Computed values

| Crystal | Space group | System | expt. | Functional | Remark | Result |
|---|---|---|---|---|---|---|
| zirconium sulfide ZrS2 | - | two-dimensional crystal, +1.5% uniaxial strain along a shortest lattice vector | - | DFT (PBE) | - | strain energy per atom 1.871 meV/atom; uniaxial stress (tension positive) 1.048 N/m |
| monoclinic TiSi2O6 | C2, no. 5 | - | - | rVV10 | doubtful | direction-averaged hole mass m_h (harmonic mean) 3.079 mₑ |
| monoclinic zirconium tin oxide ZrSnO4 | Pc, no. 7 | - | - | DFT (PBE) | - | ⟨d_NN⟩ (Sn site, 7-fold coordination) 2.246 Å |
| tetragonal titanium molybdenum nitride TiMoN | I-4m2, no. 119 | - | - | PET-OMAD-S (machine-learned potential) | - | ΔE vs. Imma order 12.07 meV/atom |
| trigonal InAl2BP4 | P3m1, no. 156 | +1.5% uniaxial strain along [0001] | - | DFT (r2SCAN) | - | lowest optical-branch frequency at the BZ center (negative for an imaginary mode) 59.22 cm⁻¹ |
| ZnCd5Se5Te | Cm | - | - | DFT (PBEsol) | - | enthalpy of formation -0.53 eV per atom |
| tetragonal tantalum niobium nitride TaNbN | P4/nmm, no. 129 | - | - | DFT (PBE) | - | enthalpy of formation -0.70 eV per atom |
| cubic intermetallic MnGa4 | Im-3m, no. 229 | -1.2% biaxial strain in the (001) plane | - | DFT (PBE) | doubtful | density of states within about 0.4 eV of the Fermi energy 0.301 states/eV per atom |
| Pb3ZrTi2O9 | P4mm | +2.25% biaxial strain in the (001) plane | - | MACE-MPA-0 (machine-learned potential) | - | strain energy per atom 4.614 meV/atom; average in-plane normal stress (+ tensile, − compressive) 1.256 GPa |
| SnTaS2Te2 | - | two-dimensional crystal | - | DFT (PBEsol) | - | density of states within about 0.2 eV of the Fermi energy 0.334 states/eV per atom |
| cubic Ag2O | - | +1.6% uniaxial strain along [110] | unstrained Ag2O (Pn-3m): highest zone-centre phonon 540 cm⁻¹ (powder, 300 K, far-infrared absorption) | DFT (PBE) | without LO-TO splitting | maximum zone-center phonon frequency (no LO-TO splitting) 518 cm⁻¹ |
| GeZrO3 | Pm-3m | - | - | DFT (PBE) | - | enthalpy of formation -2.05 eV per atom |
| gamma-CuBr | F-43m, no. 216 | - | band gap 3.08 eV | revTPSS | - | computed band gap E_g 0.56 eV |
| trigonal intermetallic InAl2 | P-3m1, no. 164 | - | - | SevenNet-l3i5 (machine-learned potential) | doubtful: it relaxed to a cell whose proportions differ from the given one's by over 8% | lowest optical-branch frequency at the BZ center (negative for an imaginary mode) 39.25 cm⁻¹ |
| tetragonal intermetallic ZrPdPb2 | P4/nmm, no. 129 | - | - | PET-MAD-S 1.6 (machine-learned potential) | - | compression modulus 71 GPa |
| WSSe | - | two-dimensional crystal | - | GFN1-xTB (tight binding) | - | direction-averaged hole mass m_h (harmonic mean) 0.772 mₑ |